orthorhombic barium fluoride by DFT (PBE) -> theoretical bandgap energy 6.87 eV; vs measured: BaF2 (Fm-3m): band gap = 10.59 eV
MgCdZnTe3 (P3m1), (11-20) slab, thickness t = 6.8 Å by PBE0@PBE -> theoretical bandgap energy 3.25 eV
Ba2MgInSi2 (Pmm2) by DFT (r2SCAN) -> theoretical bandgap energy 0.00 eV
cubic diamond (carbon), (1 1 1) slab, H-passivated thin film, t = 12.3 Å by hybrid DFT (HSE06) -> theoretical bandgap energy 3.31 eV; vs measured: bulk C (diamond, Fd-3m): band gap = 5.48 eV (0 K)
GaAl2As3 (Imm2), (0 1 0) slab, thickness t = 6.1 Å by DFT (r2SCAN) -> theoretical bandgap energy 0.64 eV
CaV2O6 (calcium metavanadate) (C2/m), (1 1 0) slab, thickness t = 6.8 Å by DFT (PBEsol) -> theoretical bandgap energy 2.86 eV
GaTe (R3m), sheet, 1 layer by DFT (LDA) -> theoretical bandgap energy 1.41 eV; vs measured: GaTe (C2/m): band gap = 1.67 eV (nanostructure, 4 layers, room-temperature photoluminescence peak)
theta-aluminum oxide, (1 0 0) slab, thickness t = 17.3 Å by HSE06@PBE -> theoretical bandgap energy 6.10 eV; vs measured: bulk Al2O3 (θ, C2/m): band gap = 7.4 eV